First-principles data

Crystal & Symmetry & Case & Theory & Remark & Result & measured \\
\hline
sulvanite-type Cu3TaSe4 & P-43m & - & hybrid DFT (HSE06) & - & calculated E_g 2.55 eV & band gap 2.35 eV (sulvanite) \\
Bi1 Ga1 Mn2 Pt2 & R3m & FM state & DFT (PBE) & - & enthalpy of formation -0.20 eV/atom & - \\
PbSnCS & P3m1 & - & rev-vdW-DF2 & - & mean atomic volume 23.8 A^3/atom & - \\
V5B2Si & I4/mcm & +2% biaxial strain in the (001) plane & DFT (PBEsol) & - & calculated E_g 0.00 eV & - \\
Ag2 Br1 I1 & Imma & - & DFT (LDA) & doubtful: it includes the strain energy of another functional's geometry & energy relative to the ordered P4/nmm structure -2.874 meV atom⁻¹ & - \\
Al1 K1 Mo2 O8 & P-3m1 & -1.2% equibiaxial strain in (0001) & DFT (PBE) & - & lattice parameter a 5.541 Å; lattice parameter c 7.412 Å; crystal density 3.252 g/cm³; mean NN distance 1.876 Å; shortest bond length from K to its first coordination sphere 2.977 Å; distance from potassium to the furthest atom in its first coordination sphere 3.770 Å & unstrained Al1 K1 Mo2 O8 (P-3m1): a = 5.545, c = 7.07 Å (X-ray diffraction), density 3.4 g/cm³ (X-ray density) \\
Sb4 Se3 Te3 & P-1 & biaxially strained by +2% in the (001) plane, cell otherwise fixed & r²SCAN+D3(BJ) & - & strain energy 7.057 meV atom⁻¹; mean in-plane normal stress in the tension-positive convention 1.858 GPa & - \\
Mo2 S1 Se3 & P3m1 & +0.75% equibiaxial strain in (0001) & PBE+D3(BJ) & without LO-TO splitting & highest phonon wavenumber at q = 0 (without LO–TO splitting) 429 1/cm & - \\
orthorhombic MgSiN2 & Pna21 & - & DFT (PBEsol) & - & lattice parameter a 5.277 Å; cell length b 6.470 Å; lattice parameter c 4.994 Å; crystal density 3.132 g/cm³; mean NN distance 1.827 Å; shortest bond length from Si to its first coordination sphere 1.738 Å & a = 5.271, b = 6.469, c = 4.984 Å (10 K, time-of-flight neutron powder diffraction, on the paper's own axes), density 3.12 g/cm³ (X-ray density, X-ray powder diffraction) \\
B2 Fe1 Ni1 & P2/c & - & MACE-MPA-0 (machine-learned potential) & - & energy relative to the ordered I-4m2 structure 5.623 meV atom⁻¹ & - \\
C6 Si5 Sn1 & Cm & - & DFT (PBE) & - & electron band mass 0.30 m₀ & - \\
Cr1 Er2 Zn8 & P4/mmm & - & DFT (PBE) & - & lattice parameter a 4.332 Å; lattice parameter c 11.01 Å & - \\
NiAs-type SnCu & P63/mmc & +1% uniaxial strain along [0001], other dimensions held & DFT (LDA) & without LO-TO splitting & highest phonon wavenumber at q = 0 (without LO–TO splitting) 233 1/cm & - \\
Co2 Nb1 Ni1 & P4/mmm & - & DFT (PBE) & without LO-TO splitting & highest phonon wavenumber at q = 0 (without LO–TO splitting) 246 1/cm & - \\
C3 Nb1 Ta2 & P3 & - & DFT (PBEsol) & - & electronic DOS in a window of about ±0.4 eV centered on the Fermi energy 0.523 states/eV per atom & - \\
Cr2 Si2 Th1 & I4/mmm & - & DFT (PBEsol) & - & mean atomic volume 16.8 A^3/atom & - \\